SevenNet-l3i5 (machine-learned potential) gives Sc3Hf2TaCo6 (Cmmm) a lowest optical phonon at the zone centre (negative if imaginary) of 41.81 cm⁻¹.

HSE06 hybrid DFT gives ZnRhSi2 (P4/nmm) a volume of 14.5 Å³ per atom.

r2SCAN+D4 gives mercuric chloride (Fm-3m) (remark: doubtful: it includes the strain energy of another functional's geometry) an energy relative to the Pnma structure of 226.1 meV/atom.

WC gives RuNi2Cu5 (C2/m) (remark: doubtful: it includes the strain energy of another functional's geometry) an energy of formation of 0.14 eV per atom.

DFT (PBEsol) predicts that KLaTe4 (P4/nbm) (remark: doubtful: the gap is so narrow that the bands may be inverted) has a mean electron mass of 0.38 electron masses.

HSEsol predicts that ordered PbSe0.5S0.5 (P-4m2) has a calculated smallest direct gap of 1.300 eV. Experiment gives PbSe0.5S0.5 (alloy, Fm-3m) a band gap of 0.33 eV (300 K).

r2SCAN meta-GGA gives BaO (Pm-3m) (on the lattice of SrO) (remark: doubtful) a mean electron mass of 0.41 electron masses. As measured, unstrained BaO (phase not stated) has an electron mass of 0.86 m_e (500 to 700 K, polaron, Hall mobility).

RPA@r2SCAN gives niobium carbide (P-6m2) an energy of formation of -0.21 eV per atom. Experiment gives NbC (B1, Fm-3m) a formation enthalpy of -33.7 kcal/mol (298 K).

DFT (PBEsol) gives WPd4 (I4/m) a bulk modulus of 245 GPa.

rVV10 predicts that C6FI2N3O6 (C2) (remark: doubtful) has a mean electron mass of 3.39 electron masses.

r2SCAN+D3(BJ) predicts that C2H8Cl2N4Se2Zn (P-1) has an energy of formation of -0.42 eV per atom.

PET-OMat-S (machine-learned potential) gives Y2Zn2Cu (C2/m) a bulk modulus of 65 GPa.